Computed values

- MgCu2-type ZrW₂: GGA-PBEsol electrical resistivity at 300 K 11.5 μΩ cm
- alpha-GeTe (space group R3m): GGA-PBEsol average volume per atom 26.2 Å³/atom; vs observed: GeTe (Fm-3m): volume 27.16 Å³/atom (diffraction)
- B2 RuAl (space group Pm-3m): GGA-PBEsol unit-cell edge length a 2.976 Å, calculated density 8.070 g cm⁻³, mean distance to the closest neighbouring atom 2.577 Å, d_min(Ru–first shell) 2.577 Å, longest Ru–X distance (X = first-shell neighbor) 2.577 Å; vs observed: a = 2.992 Å (quoted from Fleischer et al.), density 7.87 g/cm³ (CsCl type (B2), theoretical density)
- rhombohedral B₂PSb (space group R3m), (0001) plane strained biaxially by +3%, remaining dimensions unchanged: HSE06@PBE calculated E_g (direct) 1.808 eV
- hexagonal NbVC₂ (space group P-6m2): GGA-PBEsol E_f -0.34 eV/atom
- MgInAlO4 (space group R3m): GGA-PBEsol directionally averaged hole effective mass (harmonic mean) 2.518 m_e, Voigt–Reuss–Hill shear modulus 67.57 GPa, Hill-averaged Young's modulus 178.7 GPa, c11 255.5 GPa, c12 132.1 GPa
- rock-salt ScSb (space group Fm-3m), at 1.5 GPa: DFT-LDA average volume per atom 23.2 Å³/atom; vs observed: ScSb (Fm-3m) at ambient pressure: volume 24.87 Å³/atom (diffraction)
- HfTaSi (space group Ima2): GGA-PBEsol unit-cell edge length a 5.106 Å, lattice constant b 6.299 Å, c lattice constant 6.288 Å, calculated density 12.73 g cm⁻³, mean distance to the closest neighbouring atom 2.638 Å
- rock-salt MgS (space group Fm-3m), -1% biaxial strain in the (001) plane: GGA-PBE calculated E_g (direct) 3.910 eV
- BeZn2S3 (space group P3m1), +3% biaxial strain in the (10-10) plane: B3LYP calculated band gap 4.05 eV
- cubic SnIn₂ (space group Fm-3m), with the lattice vectors of AuIn₂: GGA-PBEsol calculated band gap 0.00 eV
- cubic Na₂S: GW (G0W0@PBEsol) calculated band gap 4.15 eV
- antifluorite Li₂Se (space group Fm-3m): SCAN average volume per atom 18.0 Å³/atom; vs observed: volume 18.05 Å³/atom (diffraction)
- hexagonal YZnSn (space group P6₃mc), with the lattice vectors of YAuSn: GGA-PBEsol electronic DOS in a window of about ±0.2 eV centered on the Fermi energy 0.483 states/eV per atom, orientationally averaged unscreened plasma frequency 4.158 eV, Drude plasma frequency for light polarized in the basal plane 3.863 eV, Drude plasma energy ħω_p along the c axis 4.693 eV, orientation-averaged ρλ product 16.51 10⁻¹⁶ Ω m², basal-plane resistivity scaling figure of merit (ρ_0λ) 19.39 10⁻¹⁶ Ω m²
- tetragonal InAl₂BN₄ (space group P-42m), +1% strain applied along the [001] axis: PBE0@PBE calculated band gap 3.96 eV
- tetragonal BaPbF₄ (space group P4/mmm): vdW-DF average volume per atom 19.4 Å³/atom